First-principles data

Task: estimate the PET-OMAD-S (machine-learned potential) result for SnSi3C2Ge2 in Cmm2.
Answer: volume 16.3 Å³ per atom

Task: estimate the DFT (PBEsol) result for LaBi2Pb in P4/mmm.
Answer: volume 29.9 Å³ per atom

Q: What does PBE+D3(BJ) give for InAlSe2 in Cm (+2% strain applied along the [100] axis)?
A: The volume is 23.6 Å³ per atom.

Task: estimate the SevenNet-l3i5 (machine-learned potential) result for Hf2ZrNbO8 in Amm2.
Answer: volume 11.4 Å³ per atom

Task: estimate the DFT (PBE) result for HfTi5N6 in P-1 (-2.4% isotropic strain within the (100) plane) (remark: doubtful: it relaxed to a cell whose proportions differ from the given one's by over 8%).
Answer: volume 9.6 Å³ per atom

Task: estimate the SevenNet-0 (machine-learned potential) result for SiO2 in P6222.
Answer: volume 14.0 Å³ per atom
Experiment gives it a volume of 13.23 Å³/atom (diffraction).

Task: estimate the r2SCAN meta-GGA result for B2 LuAu in Pm-3m (+2% biaxial strain in the (001) plane).
Answer: volume 21.9 Å³ per atom
When unstrained LuAu (Pm-3m) is measured, the volume is 21.35 Å³/atom (diffraction).

Q: What does SevenNet-0 (machine-learned potential) give for FeTe in F-43m (remark: not the ground state)?
A: The volume is 26.7 Å³ per atom.
In experiments on FeTe (P63/mmc), the volume is 17.67 Å³/atom (diffraction).

Q: What does SevenNet-0 (machine-learned potential) give for K2PbCuCl6 in Fm-3m?
A: The volume is 29.2 Å³ per atom.

Q: What does PET-OMat-S (machine-learned potential) give for Ti2TaCu6Pt3 in Pmm2?
A: The volume is 14.1 Å³ per atom.

Q: What does PET-OMAD-S (machine-learned potential) give for Zr5Al2C3 in R-3m (-2.4% strain applied along the [0001] axis)?
A: The volume is 15.9 Å³ per atom.

Q: What does DFT (PBEsol) give for Zr3TiO8 in P-4m2 (pressure: 5 GPa)?
A: The volume is 10.4 Å³ per atom.

Q: What does Stillinger-Weber (force field) give for Zn2SeS in P-4m2?
A: The volume is 21.5 Å³ per atom.

Q: What does DFT (PBE) give for SnGeSe2 in Cm?
A: The volume is 25.9 Å³ per atom.

Q: What does rev-vdW-DF2 give for Pb2BiNbO6 in Pmm2?
A: The volume is 17.0 Å³ per atom.

Task: estimate the PET-OMat-S (machine-learned potential) result for TaNb3Co8 in R3m.
Answer: volume 12.6 Å³ per atom

Task: estimate the CHGNet 0.3.0 (machine-learned potential) result for K2AgFeF6 in Fm-3m (remark: not the ground state).
Answer: volume 16.8 Å³ per atom

Task: estimate the DFT (PBEsol) result for TaNb2C3 in Immm (+1.5% isotropic strain within the (001) plane).
Answer: volume 11.3 Å³ per atom

Q: What does DFT (PBE) give for Ta2Nb4C3 in P-3m1 (-0.75% strain applied along the [1-100] axis)?
A: The volume is 14.0 Å³ per atom.

Q: What does MACE-MPA-0 (machine-learned potential) give for CdHgSSe in R3m (-0.5% strain applied along the [0001] axis)?
A: The volume is 28.6 Å³ per atom.

Task: estimate the DFT (PBEsol) result for PrBi2O4Cl in P4/mmm.
Answer: volume 16.8 Å³ per atom
Experimentally, PrBi2O4Cl (P4/mmm) has a volume of 17.28 Å³/atom (diffraction).

Q: What does SevenNet-0 (machine-learned potential) give for Al3PSb2 in P3m1?
A: The volume is 26.7 Å³ per atom.

Q: What does PBE+U give for Ta3VS10 in Amm2?
A: The volume is 28.2 Å³ per atom.

Q: What does MACE-MPA-0 (machine-learned potential) give for SnTe2 in Fd-3m?
A: The volume is 33.9 Å³ per atom.